In experiments on Bi7O5F11 (C2), the volume is 14.85 Å³/atom (293 K, diffraction). Calculations on Bi7O5F11 in C2 with HSEsol yield a mean atomic volume of 14.6 A^3/atom. With PBE, we obtain for CaTa4O11 in P6322 an E_f of -2.94 eV atom⁻¹.